Computed values

La3FeGaS7 (P63), no spin / HSE06 (remark: doubtful: it includes the strain energy of another functional's geometry) / energy difference E − E(FM start) 0.59 meV per Fe atom
CaFeO₆PbSr (F4̄3m, No. 216) / BEEF-vdW / optical reflectivity at a wavelength of 589 nm 45.56 % / optical constant n at 589 nm 2.143 / optical constant k at λ = 589 nm 2.422 / optical constant n at 193 nm 1.495 / optical constant k at λ = 193 nm 1.211
intermetallic ZnSnBi₂ (Fm3̄m, No. 225) / PBEsol / electronic DOS in a window of about ±0.2 eV centered on the Fermi energy 0.607 states/eV per atom / mean Fermi velocity ⟨vF⟩ 8.534 10⁵ m/s
In₄P₄SeZn (R3m, No. 160), +0.8% biaxial strain parallel to (0001) / r²SCAN / average volume per atom 25.5 Å^3/atom
cubic potassium hexafluoroaluminate, starting from the Fm-3m structure / PBEsol / calculated band gap Eg 6.44 eV
Ge3As2Sb (C2/m), +1.5% biaxial strain in the (001) plane / HSE06+D3 / calculated band gap Eg 0.70 eV
BrCa₂H₃ (P3̄m1, No. 164), uniaxially strained by +1.6% along [0001] / PBEsol / average volume per atom 14.6 Å^3/atom
intermetallic ZrCoNiZn (F222, No. 22), +3% biaxial strain parallel to (110) / PBEsol (remark: doubtful: it relaxed to a cell whose proportions differ from the given one's by over 8%) / electronic DOS in a window of about ±0.2 eV centered on the Fermi energy 0.653 states/eV per atom / mean Fermi velocity ⟨vF⟩ 3.599 10⁵ m/s / ΔE vs. the undeformed cell 8.826 meV/atom / direction-averaged in-plane stress σip (positive for tension) 4.912 GPa
intermetallic Sr₂In₆Ga (P3̄m1, No. 164), constrained to the Sr₂In₆Sn lattice / PBEsol / bulk elastic modulus 33 GPa
intermetallic Pd₅AuSn₃ (P6₃/mcm, No. 193) / r²SCAN / average volume per atom 17.2 Å^3/atom
ordered Mg₀.₅Hg₀.₅S (P3m1, No. 156) / LDA / average volume per atom 23.6 Å^3/atom
Al6C3N2 (R-3m), -0.5% uniaxial strain along [1-100] / MACE-MPA-0 (machine-learned potential) / average volume per atom 11.5 Å^3/atom [lab value: unstrained Al6C3N2 (R-3m): volume = 11.08 Å³/atom (diffraction)]
intermetallic Mg₄Pd₃Cd (R3̄m, No. 166) / optB88-vdW / average volume per atom 17.2 Å^3/atom
GePtTe (Pca2₁, No. 29) / HSE06 (remark: doubtful: it includes the strain energy of another functional's geometry) / E_form -0.59 eV/atom
ordered W₀.₅Mo₀.₅S₂, atomically thin sheet / MACE-MPA-0 (machine-learned potential) / E_form -0.86 eV/atom
ZrNi₂Sb₂ (zirconium nickel antimonide) (I4/mmm, No. 139) / LAK / optical reflectivity at a wavelength of 589 nm 50.39 % / optical constant n at 589 nm 2.982 / optical constant k at λ = 589 nm 2.861 / optical constant n at 193 nm 1.654 / optical constant k at λ = 193 nm 2.183